With HSE, we obtain for CaRe2O8 (space group #82) a calculated lowest direct bandgap of 5.03 eV.
Calculations on LiPtTe (space group F-43m) with anisotropic Eliashberg theory in r²SCAN yield an anisotropic Eliashberg Tc (r2SCAN) of 2.1 K.
Calculations on Li3AuSe2 (space group Ibam) with HSE yield an atomic volume of 19.5 Å³/atom.
With r²SCAN+U, we obtain for LiNbO3-type PbNiO3 a calculated density of 8.81 g/cm3 and an energy above the lowest-energy combination of other phases of -19 meV atom⁻¹.
Calculations on Th3Tc2Ge3 (space group #63) with r²SCAN yield a calculated density of 10.52 g/cm3, an energy above the lowest-energy combination of other phases of 144 meV atom⁻¹, a cohesive energy of 5.83 eV atom⁻¹ and a DOS at the Fermi level of 0.80 per eV per atom.
Calculations on BiWO3 (space group #221) with r²SCAN (remark: the magnetic order is undecided) yield a maximum magnetic moment on an individual atom of 0.16 Bohr magnetons, a net magnetization of 0.00 T, an absolute spin polarisation at the Fermi level of 0.0 % and a min(E_non-FM) − EFM of 0.0 meV per magnetic atom.
With r²SCAN+rVV10, we obtain for Hf2GaSb3 (space group #115) a magnetic moment of 0.00 μ_B/atom.
With r²SCAN, we obtain for NaZrO(PO4) (space group C2/c) a calculated density of 3.65 g/cm3, an energy above the lowest-energy combination of other phases of 17 meV atom⁻¹ and a cohesive energy of 5.98 eV atom⁻¹.
Calculations on Cs3TaTe4 (space group #217) with r²SCAN+rVV10 yield a magnetic moment of 0.00 μ_B/atom.
With r²SCAN, we obtain for LiSc2O3 (space group #141) a lowest principal plasma energy of 3.01 eV, a solar absorptance αs (flat surface) of 38 %, a plasmonic quality factor −ε1/ε2 at 633 nm of 2.18, a reflectance R at λ = 633 nm of 67 %, a daylight transmittance at a film thickness of 10 nm of 89 % and a polarization-dependent reflectance difference (633 nm) of 11 points.
Calculations on Na2LiAlF6 (space group #62) with r²SCAN+rVV10 yield a calculated density of 2.85 g/cm3 and a cohesive energy of 4.71 eV atom⁻¹.
With PBEsol with the coupling to phonons, we obtain for Ra4AuHg2Tl (space group #166) an electronic heat capacity coefficient γel of 18.49 mJ/(mol K²).
Calculations on K2NiTe2 (space group #71) with derived from perturbation theory for the dielectric response (r²SCAN) yield a refractive index for light polarised along the slowest principal axis of 3.20 and a mean Born dynamical charge on Ni of 0.03 e.
With r²SCAN, harmonic, we obtain for purple gold (AuAl2) (element: Al) a lowest optical phonon frequency ω_opt(Γ) in r2SCAN (< 0 if imaginary) of 231 1/cm, a highest optical phonon frequency at the Gamma point calculated with r2SCAN without LO/TO splitting of 260 1/cm, a lowest r2SCAN phonon frequency at zone-boundary points q = G/2 (negative if imaginary) of 64 1/cm, a most negative vibrational frequency with the r2SCAN meta-GGA (0 if all frequencies are real) of 0 1/cm, a r²SCAN maximum phonon frequency ω_max of 326 1/cm and a r²SCAN mean phonon frequency of 204 1/cm.
Calculations on UB6 (space group Pm-3m) (compare: mixture) with GGA-PBEsol yield a PBEsol equilibrium volume of 9.39 Å³/atom, a PBEsol formation energy of -0.239 eV atom⁻¹ and a PBEsol max. site moment of 2.06 Bohr magnetons.
Calculations on LiHg2SbF6 (space group #1) with r²SCAN yield a calculated density of 5.98 g/cm3 and a cohesive energy of 3.15 eV atom⁻¹.
Calculations on NaTaSi2O7·3H2O (space group #1) (non-spin-polarized) with r²SCAN yield an E_f of -2.07 eV atom⁻¹.
With r²SCAN, we obtain for Li5NBr2 (space group #71) a calculated density of 2.51 g/cm3 and an energy above the lowest-energy combination of other phases of -18 meV atom⁻¹.
Calculations on CsBr2F (space group #99) with HSE yield a calculated E_gap of 3.08 eV.
With rev-vdW-DF2, we obtain for 12R-PbI2 (space group #166) an atomic volume of 42.6 Å³/atom. Experimentally, PbI2 (R-3m) has a volume of 41.84 Å³/atom (diffraction).
With r²SCAN+rVV10, we obtain for galena (PbS) (space group #225) a frequency of the softest optical mode at the Brillouin-zone center of 61 1/cm, a maximum zone-center phonon frequency with LO-TO splitting of 225 1/cm and an average frequency of the IR-active modes of 61 1/cm.
With r²SCAN, we obtain for KGe3TaO9 (space group #188) a calculated density of 4.47 g/cm3, an energy above the lowest-energy combination of other phases of 12 meV atom⁻¹ and a cohesive energy of 5.49 eV atom⁻¹.
With GGA-PBEsol, we obtain for LiMgSi (space group F-43m) a smallest principal value of the phonon-limited resistivity tensor at room temperature of 17.16 micro-ohm cm, a maximum-to-minimum directional resistivity ratio of 1.00, a phonon-limited electrical resistivity at 77 K from the Ziman formula of 2.30 micro-ohm cm, a relative temperature coefficient of the electron-phonon resistivity, d(ln ρ)/dT, at room temperature of 0.38 % per K, a Drude relaxation time at room temperature of 10.1 fs and a Drude plasma frequency ωp from PBEsol of 5.30 eV.
Calculations on half-Heusler ZrPdSn with r²SCAN yield an atomic volume of 21.4 Å³/atom. When it is measured, the volume is 21.05 Å³/atom (diffraction).